Computed values

ThOS (thorium oxysulfide) (space group No. 129) / HSE06 / cell volume per atom: 17.6 Å^3/atom; vs measured: volume = 17.62 Å³/atom (100 K, diffraction)
LaGdCuTiO6 (space group No. 4) / r²SCAN+U / cell volume per atom: 12.1 Å^3/atom
Fe3RuS8 (space group No. 10) / r²SCAN+rVV10 / cell volume per atom: 13.9 Å^3/atom
Co2AlGe (space group No. 225) / r2SCAN / cell volume per atom: 11.5 Å^3/atom
SrSnN2 (space group No. 19) / r2SCAN / cell volume per atom: 16.7 Å^3/atom
ReSi (rhenium monosilicide) (space group No. 187) / r2SCAN / cell volume per atom: 14.2 Å^3/atom; vs measured: ReSi (P213): volume = 13.61 Å³/atom (diffraction)
Sr7LaSi16 (space group No. 191) / r²SCAN+rVV10 / cell volume per atom: 22.3 Å^3/atom
titanite-type CaAlTaO5 / r2SCAN / cell volume per atom: 12.6 Å^3/atom; vs measured: CaAlTaO5 (P21/c): volume = 12.47 Å³/atom (170 K, diffraction)
CsYO2 (space group No. 194) / r²SCAN0 / cell volume per atom: 18.2 Å^3/atom
Pb4La4Ti7O24 (space group No. 64) / r²SCANh / cell volume per atom: 13.0 Å^3/atom
ZnGeCl4 (space group P21/c) / HSE06 / cell volume per atom: 31.6 Å^3/atom
Pb2Fe2Si2O9 (space group No. 60) / r²SCAN+U / cell volume per atom: 13.0 Å^3/atom
trirutile LiFe2F6 (space group No. 102) / r²SCAN+U / cell volume per atom: 11.2 Å^3/atom; vs measured: volume = 11.34 Å³/atom (diffraction)
CaBi6S4 (space group R-3m) / r2SCAN / cell volume per atom: 30.1 Å^3/atom
LiZnInWN4 (space group No. 7) / HSE06 / cell volume per atom: 13.1 Å^3/atom
HfZrCu (space group No. 107) / r2SCAN / cell volume per atom: 18.9 Å^3/atom
GaSnNbO6 (space group No. 113) / HSE06 / cell volume per atom: 11.2 Å^3/atom
GeSiB23As23 (space group Cm) / r²SCAN+rVV10 / cell volume per atom: 13.9 Å^3/atom
TlYTe4 (space group No. 129) / r²SCAN+rVV10 / cell volume per atom: 30.9 Å^3/atom
Hg2ZrTe2 (space group No. 160) / r²SCAN+rVV10 / cell volume per atom: 29.2 Å^3/atom
ScHfN2 (space group No. 164), NSP calculation / r2SCAN / cell volume per atom: 11.5 Å^3/atom
CuHgTeI (space group No. 51) / HSE06+D3 / cell volume per atom: 29.9 Å^3/atom
ThSb (thorium monoantimonide) (space group No. 225) / r2SCAN / cell volume per atom: 32.4 Å^3/atom; vs measured: volume = 31.52 Å³/atom (diffraction)
ScAl2 (space group No. 194) / r2SCAN / cell volume per atom: 17.9 Å^3/atom
Cs2Hg2Cd4Te7 (space group No. 102) / HSE06 / cell volume per atom: 38.1 Å^3/atom
chalcopyrite silver aluminium sulfide (space group No. 122) / r2SCAN / cell volume per atom: 21.2 Å^3/atom; vs measured: volume = 20.80 Å³/atom (diffraction)
KCdAs (space group No. 61) / r2SCAN / cell volume per atom: 29.7 Å^3/atom
MnPtBe (space group No. 107) / r2SCAN / cell volume per atom: 12.8 Å^3/atom
KCdWTe2Cl3 (space group P3) / r²SCAN+rVV10 / cell volume per atom: 27.5 Å^3/atom
CaCoGe (space group No. 129) / r2SCAN / cell volume per atom: 19.1 Å^3/atom
TaNbNi6 (space group No. 25) / r2SCAN / cell volume per atom: 12.0 Å^3/atom
Ca7ZrN6 (space group No. 72) / r2SCAN / cell volume per atom: 17.2 Å^3/atom